Computed values

Pb₄S₂SeTe (I4̄2m) by DFT-r2SCAN (remark: doubtful) => formation energy from the elements -0.39 eV/atom
IrGa (Pnma) by DFT-PBEsol => formation energy from the elements -0.29 eV/atom [expt.: IrGa (Pm-3m): formation enthalpy -86.6 kJ/mol, or -0.449 eV per atom (give or take 0.019, by direct synthesis calorimetry)]
K₂SrCdSb₂ (P4̄m2) by DFT-HSE06 => formation energy from the elements -0.69 eV/atom
YGa₃ (I4/mmm) by PET-OMat-S (machine-learned potential) => formation energy from the elements -0.49 eV/atom
SmMn2Sn2 (I4/mmm) by DFT-PBEsol => formation energy from the elements -0.16 eV/atom
TaV₂Ni₆Mg₃ (Cmmm) by PET-OMat-S (machine-learned potential) => formation energy from the elements -0.15 eV/atom
Ag2CdGeS3Se (Cm) by DFT-r2SCAN => formation energy from the elements -0.43 eV/atom
Ti₅WC₂ (Pm) by DFT-r2SCAN (remark: doubtful: it includes the strain energy of another functional's geometry) => formation energy from the elements -0.46 eV/atom
Cu2HgSnSSe3 (Cm) by DFT-PBEsol => formation energy from the elements -0.28 eV/atom
Ta₅W₃N₆ (C2/m) by r2SCAN+SOC => formation energy from the elements -0.69 eV/atom
Y₄Co₄Ga (C2/m) by r2SCAN+rVV10 => formation energy from the elements -0.18 eV/atom
Ta₂O₅ (I4/mmm) by DFT-PBEsol => formation energy from the elements -2.75 eV/atom [expt.: Ta2O5 (phase not stated): formation enthalpy -2100 kJ/mol (298 K)]
Au₂Pb (Fm3̄m) by DFT-HSE06 => formation energy from the elements 0.22 eV/atom [expt.: Au2Pb (Fd-3m): formation enthalpy -0.0321 eV per atom (at 298 K, by solution calorimetry in liquid lead)]
CeOI₂ (R3m) by rev-vdW-DF2 => formation energy from the elements -2.32 eV/atom
C₁₂H₂₄N₂Se₂ (P1̄) by optB86b-vdW (remark: doubtful: it includes the strain energy of another functional's geometry) => formation energy from the elements -0.11 eV/atom
Sr₂PdAl (R3m) by DFT-PBEsol => formation energy from the elements -0.46 eV/atom